First-principles data

- Cu2SnTe3 in Cm, Cm order: WC (remark: doubtful: it includes the strain energy of another functional's geometry) E − E(Imm2 ordering) 33.58 meV/atom
- NiAs-type ZrTe in P63/mmc: rMS-RPBEl volume 23.7 A^3/atom [observed: volume 22.75 Å³/atom (diffraction)]
- orthorhombic MnFeCd in Pnma: DFT (PBEsol) total magnetic moment per atom 1.85 μ_B/atom
- triclinic C4H9NO2Se in P-1: r2SCAN meta-GGA calculated E_g 4.25 eV
- rhombohedral LaClAt2 in R3m: rev-vdW-DF2 compression modulus 20 GPa
- tetragonal NbTa2Fe3 in P4/mmm: DFT-LDA total magnetic moment per atom 0.41 μ_B/atom
- B2 AgLi: DFT (PBEsol) ρ_calc 6.367 g cm⁻³, average distance from each atom to its closest neighbor 2.689 Å, lattice parameter a 3.105 Å, average distance from the Li site to its 8 nearest neighbors 2.689 Å [observed: density 5.99 g/cm³ (CsCl type), a = 3.17 Å (β, cP2)]
- tetragonal ZrNbAg12Sb2 in I4/mmm: r2SCAN meta-GGA ρ_calc 9.479 g cm⁻³, average distance from each atom to its closest neighbor 2.929 Å, lattice parameter a 8.596 Å, c 8.165 Å, average distance from the Ag site to its 12 nearest neighbors 2.990 Å